DFT results

Compound & Space group & System & observed & Method & Result \\
\hline
O3-LiCoO2 & - & neutral Co vacancy (V_Co), 28-atom cell & - & PBE0 & calculated widest gap near the Fermi level 2.029 eV; calculated gap between filled and empty levels 1.402 eV; net spin moment of the cell 3 μB; largest spin moment on one atom 0.288 μB \\
FeCoNi2 & Pmmm & - & - & PBEsol & lattice constant a 2.418 Å; lattice constant b 3.456 Å; lattice constant c 4.829 Å; density 9.554 g/cm³; mean distance to the nearest neighbour 2.404 Å; shortest distance between two atoms 2.394 Å \\
monoclinic GeN$_2$Zn & No. 14 & - & GeN2Zn (Pna21): volume = 11.40 Å³/atom (diffraction) & PBEsol & volume 11.9 Å³ per atom \\
MgCdGa4O8 & F-43m & - & - & SevenNet-l3i5 (machine-learned potential) & transverse speed of sound in a polycrystal 3.205 km/s; elastic Debye temperature 475.7 K \\
orthorhombic Ge$_2$NiPt & No. 31 & - & - & MACE-MPA-0 (machine-learned potential) & volume 15.4 Å³ per atom \\
B2 NiMn & Pm-3m & - & volume = 13.23 Å³/atom (diffraction) & PET-OMat-S (machine-learned potential) & volume 12.4 Å³ per atom \\
AlAs$_3$GaIn & - & (10$\bar{1}$0)-oriented film, thickness ≈ 7 Å, indices referred to the ordered cell, P substituted for the outermost As & - & PBEsol & electron affinity 4.18 eV \\
hexagonal CFKO$_3$Sr(11$\bar{2}$0) slab & No. 187 & film thickness 10.5 Å & - & PBE & ionization potential 5.37 eV \\